Co2CuSi4 in R-3m was studied in r²SCAN, where its heat of formation equals -0.1 eV per atom.
Within r²SCAN, α-NaFeO2-type SrHfN2 is found to have a heat of formation of -1.6 eV per atom.
Within r²SCAN, TmRhGe in Pnma is found to have a heat of formation of -1.1 eV per atom.
Within r2SCAN+rVV10, KNbCl6 in F-43m is found to have a heat of formation of -1.8 eV per atom.
Within HSE06, Ca2YNbO6 in P21/c is found to have a heat of formation of -3.2 eV per atom.
As measured, Ta3N5 (Cmcm) has a formation enthalpy of -849.8 kJ/mol (powder, high-temperature oxide melt drop solution calorimetry). Within r²SCAN, anosovite-type Ta3N5 is found to have a heat of formation of -1.3 eV per atom.
Within r2SCAN+U, ZnPt3O6 in Cmmm is found to have a heat of formation of -0.9 eV per atom.
Within r2SCAN+U, KMn(CO3)2 in P-1 is found to have a heat of formation of -1.8 eV per atom.
Si2S3 in Pnma was studied in r2SCAN+rVV10, where its heat of formation equals -0.4 eV per atom.
Within r2SCAN+rVV10, Nb3Se2S4 in C2/m is found to have a heat of formation of -1.1 eV per atom.
Li4Ca3Si2N6 in C2/m (NM calculation) was studied in r²SCAN, where its heat of formation equals -1.2 eV per atom.
Zr3Rh in I-42m (NM calculation) was studied in r²SCAN, where its heat of formation equals -0.4 eV per atom.
Within r²SCAN, MgIrO4 in P2/c is found to have a heat of formation of -1.5 eV per atom.
As measured, InSb (F-43m) has a formation enthalpy of -30.5 kJ/mol (298.15 K). InSb-I was studied in HSE06, where its heat of formation equals -0.2 eV per atom.
Hf3Rh4Si4 in Immm was studied in r²SCAN, where its heat of formation equals -1.0 eV per atom.
K4SnO4 in P-1 was studied in r²SCAN, where its heat of formation equals -1.7 eV per atom.
Ga2SiS in I-42d was studied in r²SCAN, where its heat of formation equals -0.3 eV per atom.
Within r2SCAN+rVV10, Li2Pd3Au7 in Fmmm is found to have a heat of formation of -0.3 eV per atom.
Within r²SCAN, MnGe2 in I4/mcm is found to have a heat of formation of 0.1 eV per atom.
Within r2SCAN+U, Ba2CaRhV2F14 in C2/c is found to have a heat of formation of -3.4 eV per atom.
Within HSE06+D3, SrSn2O3 in Pnma is found to have a heat of formation of -1.9 eV per atom.
Within r2SCAN+rVV10, Sc4GeTe3 in R-3m is found to have a heat of formation of -1.3 eV per atom.
ZrNi4In in F-43m was studied in r²SCAN, where its heat of formation equals -0.4 eV per atom.
Zr4Fe4Si7 in I4/mmm was studied in r²SCAN, where its heat of formation equals -0.7 eV per atom.